| compound | space group | system | theory | remark | result | experiment |
|---|---|---|---|---|---|---|
| La2Pt3Zn4In | P-4m2 | neutral La interstitial, 30-atom cell, from the pure elements | MS-PBEl | doubtful: it includes the strain energy of another functional's geometry | formation energy 2.92 eV | - |
| Cr4 Mo3 V2 | P-3m1, #164 | (10-10) facet, 3.6 Å thin film | LDA | - | density of states within about 0.2 eV of the Fermi energy 1.271 states/eV per atom | - |
| Al1 Nb1 Ru3 Ti1 | Amm2, #38 | (010) facet, 4.3 Å thin film | r²SCAN | - | average distance from each atom to its closest neighbor 2.552 Å; slab thickness d between the centres of the outermost atoms 2.200 Å; minimum atomic pair distance r_min 2.509 Å | - |
| Hf1 N4 Nb1 Zr2 | R3m, #160 | (11-20) facet, 6.4 Å thin film | r²SCAN+SOC | - | density of states within about 0.2 eV of the Fermi energy 0.486 states/eV per atom | - |
| Ge1 N4 Si1 Zr1 | I2_12_12_1, #24 | neutral Li in an interstitial position (Li_i), calculated in a cell of 28 atoms | TASK | - | calculated largest spacing between adjacent energy levels near the Fermi level 3.286 eV; calculated E_gap (HOMO-LUMO) 0.000 eV | - |
| Ga6AlAs4Sb3 | Cm | Se substituting for Sb (site 3 of 3), 1 in 9 | GGA-PBEsol | - | calculated E_gap (HOMO-LUMO) 0.000 eV | - |
| Ca1 Cl4 Mn1 | P2/m, #10 | 2D form, 1 layer thick | rVV10 | - | E_form -1.85 eV per atom | - |
| ordered Mg0.2Cd0.8S0.6Te0.3Se0.1 | Pm, #6 | - | PBEsol+D3(BJ) | doubtful: it includes the strain energy of another functional's geometry | MgCd4S3Se2–MgCd4S3Te2 mixing energy (R3m endmembers as reference) 5.666 meV atom⁻¹ | - |
| Hg2 Mg1 Te3 | Imm2, #44 | (010) facet, 20.6 Å thin film | PBEsol+D3(BJ) | doubtful: it includes the strain energy of another functional's geometry | E_surf 0.42 J/m2 | - |
| nevskite (bismuth monoselenide) | - | Ta-on-Bi substitution (TaBi) (site 1 of 3), 1 of 18 replaced | rev-vdW-DF2 | doubtful: it includes the strain energy of another functional's geometry | ΔE_sub 0.78 eV | - |
| Hg2 Te3 Zn1 | Cc, #9 | (010) facet, 6.8 Å thin film | r²SCAN+SOC | doubtful: it includes the strain energy of another functional's geometry | E_surf 0.24 J/m2 | - |
| Al1 Ga1 In4 Sb6 | Pmm2, #25 | Mg-on-In substitution (MgIn) (site 2 of 4), 1 of 8 replaced | LDA | doubtful: it includes the strain energy of another functional's geometry | ΔE_sub -0.51 eV | - |
| LaNiAu2 | Cmcm | (001) surface, 3.7 Å film | r²SCAN | - | average distance from each atom to its closest neighbor 2.546 Å; slab thickness d between the centres of the outermost atoms 2.900 Å; minimum atomic pair distance r_min 2.503 Å | - |
| chalcopyrite silver aluminum telluride | - | C-on-Al substitution (CAl), 1 of 8 replaced | TM | - | calculated largest spacing between adjacent energy levels near the Fermi level 0.748 eV; calculated E_gap (HOMO-LUMO) 0.000 eV | undoped AgAlTe2 (I-42d): band gap 2.35 eV |
| Cu1 In3 | P2_1/m, #11 | (110) facet, 7.1 Å thin film | r²SCAN | - | average distance from each atom to its closest neighbor 2.719 Å; slab thickness d between the centres of the outermost atoms 5.956 Å; minimum atomic pair distance r_min 2.651 Å | - |
| WMoSTe3 | P3m1 | Br substituting for S (next to 3 Mo), 1 in 6 | r²SCAN | doubtful: the moment doesn't fit the electron count, so bands are partly filled on this k-mesh | net magnetic moment of the simulation cell (spin only) 0.665 μ_B; highest spin magnetic moment among all atomic sites 0.169 μ_B | - |